Simulation summary

With DFT-HSE06, we obtain for Zr₂TaSe₄Te₂ in C2/m, no. 12 a formation energy of -1.1 eV per atom. With MGGAC, we obtain for PbTiTeO6 in P312 a mean electron effective mass of 0.85 electron masses. Experiment gives unstrained VB2 (AlB2 type, P6/mmm) a = 3.001, c = 3.061 Å. Experiment gives unstrained VB2 (P6/mmm) a density of 5.05 g/cm³. With DFT-r2SCAN, we obtain for AlB2-type VB2 in P6/mmm (+1.5% uniaxial strain along [0001]) a lattice constant a of 2.979 Å, a lattice constant c of 3.059 Å, a density of 5.125 g/cm³, a mean distance to the nearest neighbour of 1.914 Å, a shortest distance from B to its first shell of neighbours of 1.720 Å and a longest distance from B to its first shell of neighbours of 1.720 Å. As measured, unstrained Pd (Fm-3m) has a volume of 14.75 Å³/atom (diffraction). With DFT-PBEsol, we obtain for dhcp Pd in P6₃/mmc, no. 194 (+0.8% [11-20] uniaxial strain) a volume of 15 Å³ per atom. Calculations on As₂Te₂Se in P2₁/m, no. 11 with PET-OMat-S (machine-learned potential) yield a bulk modulus of 15 GPa. With DFT-r2SCAN, we obtain for BaMgAl in I4/mmm, no. 139 (-1% [110] uniaxial strain) a lowest optical phonon at the zone centre (negative if imaginary) of 68.84 cm⁻¹. Calculations on CdIn₄P₄Se in R3m, no. 160 with DFT-r2SCAN yield a lowest optical phonon at the zone centre (negative if imaginary) of 32.71 cm⁻¹. Calculations on Cd4In6O12Te in I-43m with DFT-PBEsol yield a mean electron effective mass of 0.13 electron masses. When Ta2C (P-3m1) is measured, a = 3.103, c = 4.938 Å (β, hexagonal) and the density is 15.1 g/cm³ (298 K). Calculations on alpha-Ta₂C in P-3m1, no. 164 with DFT-r2SCAN yield a lattice constant a of 3.110 Å, a lattice constant c of 4.943 Å, a density of 14.99 g/cm³ and a mean distance to the nearest neighbour of 2.189 Å. With DFT-PBEsol, we obtain for CsAcF4 in P4/mmm (+3% uniaxial strain along [001], other dimensions held) a lowest optical phonon at the zone centre (negative if imaginary) of 56.12 cm⁻¹, a mean electronic relative permittivity of 2.366, a long-wavelength refractive index (mean over directions) of 1.538 and a birefringence (extraordinary less ordinary index) of -0.008. With PBEsol+DMFT, we obtain for Heusler Co₂FeIn in Fm-3m, no. 225 a largest lasting moment of a d shell in the paramagnet of 2.676 μB and a largest instantaneous moment of a d shell of 2.853 μB. Calculations on AlSnSeS in Ima2, no. 46 with DFT-r2SCAN yield a density of 4.236 g/cm³, a mean distance to the nearest neighbour of 2.489 Å, a lattice constant a of 6.149 Å, a lattice constant b of 8.117 Å, a lattice constant c of 8.064 Å and a mean distance from S to its 2 nearest neighbours of 2.268 Å. With MACE-MPA-0 (machine-learned potential), we obtain for Y2GaCu3O6 in C2/m (remark: doubtful: the cell and its end members may not have kept one structure) an energy of mixing from YCuO2 and GaCuO2 in the R-3m structure of 61.88 meV/atom. With DFT-r2SCAN, we obtain for Al₅InAs₆ in P-31m, no. 162 (-2% [1-100] uniaxial strain) a density of states within about 0.4 eV of the Fermi level of 0.264 states/eV per atom, an energy relative to the unstrained cell of 2.470 meV/atom and a uniaxial stress, positive in tension of -2.045 GPa. As measured, TaAl3 (I4/mmm) has a formation enthalpy of -26.1 kcal/mol, or -0.283 eV/atom (298 K). Calculations on D022 TaAl₃ with DFT (LDA) yield a formation energy of -0.3 eV per atom. Calculations on In₂Al in I4/mcm, no. 140 with DFT-r2SCAN yield a resistivity times mean free path, ρλ (along c) of 8.869 10⁻¹⁶ Ω m². With DFT-r2SCAN, we obtain for La₃YS₆ in P3m1, no. 156 ((11-20) biaxial strain, ε = -0.5%) a lowest optical phonon at the zone centre (negative if imaginary) of 54.00 cm⁻¹, a mean electronic relative permittivity of 6.280 and a long-wavelength refractive index (mean over directions) of 2.506. With DFT-HSE06, we obtain for FrAgCuPo₂ in I-4m2, no. 119 a calculated band gap of 0.0 eV. Calculations on ZrPtZn in Cmcm, no. 63 with DFT-HSE06 yield a formation energy of -1.0 eV per atom. With PBEsol+D3(BJ), we obtain for CsGeSbBr₆ in P312, no. 149 (same cell size and shape as CsSnSbBr₆) a calculated band gap of 2.4 eV. Calculations on MgTiNi2 in Fm-3m with SCAN yield a calculated band gap of 0.0 eV. With DFT-HSE06, we obtain for Al₃Si in Pm-3m, no. 221 (remark: doubtful) a density of states within about 0.2 eV of the Fermi level of 0.317 states/eV per atom and a mean Fermi velocity of 13.11 10⁵ m/s. With PET-OMat-S (machine-learned potential), we obtain for LaRuC₂ in Cmcm, no. 63 a volume of 14 Å³ per atom. With PET-OMAD-S (machine-learned potential), we obtain for PMCA Cu₂ZnSnS₄ ((001) biaxial strain, ε = -1.2%) an energy relative to the unstrained cell of 1.377 meV/atom and a mean in-plane stress, positive in tension of -0.956 GPa. Calculations on ZrGaAl₂ in I4/mmm, no. 139 (P = 5 GPa) with rVV10 yield a volume of 17 Å³ per atom. With DFT-PBEsol, we obtain for Mg4SnSe5 in Immm (remark: doubtful) a mean electronic relative permittivity of 11.28 and a long-wavelength refractive index (mean over directions) of 3.358. With DFT-r2SCAN, we obtain for NaLi2Se2S7 in Imm2 (remark: doubtful: the cell and its end members may not have kept one structure) an energy of mixing from NaLi2Se9 and NaLi2S9 in the Imm2 structure of 7.484 meV/atom. With DFT-r2SCAN, we obtain for Ti6AgGe in P-6m2 (on the lattice of Ti6AgSn) a calculated band gap of 0.0 eV. Calculations on Pd₅In₇ in I4mm, no. 107 with HSE03 yield a calculated band gap of 0.0 eV. Calculations on Pd₂AgGa in P4/mmm, no. 123 with SCAN+rVV10 yield a formation energy of -0.5 eV per atom. Calculations on HfZrTiS₆ in P3m1, no. 156 (+1.5% strain along [11-20], no Poisson relaxation) with rVV10 (remark: doubtful: the cells may differ in a second way, such as a distortion that only some of them made, so their differences needn't come from the stated change) yield a mean distance to the nearest neighbour of 2.516 Å, a shortest distance from Ti to its first shell of neighbours of 2.407 Å and a longest distance from Ti to its first shell of neighbours of 2.569 Å. In experiments on GaP (F-43m), the formation enthalpy is -24 kcal/mol (298 K). Calculations on rock-salt GaP in Fm-3m, no. 225 with DFT-HSE06 (remark: doubtful: it includes the strain energy of another functional's geometry) yield a formation energy of 0.0 eV per atom.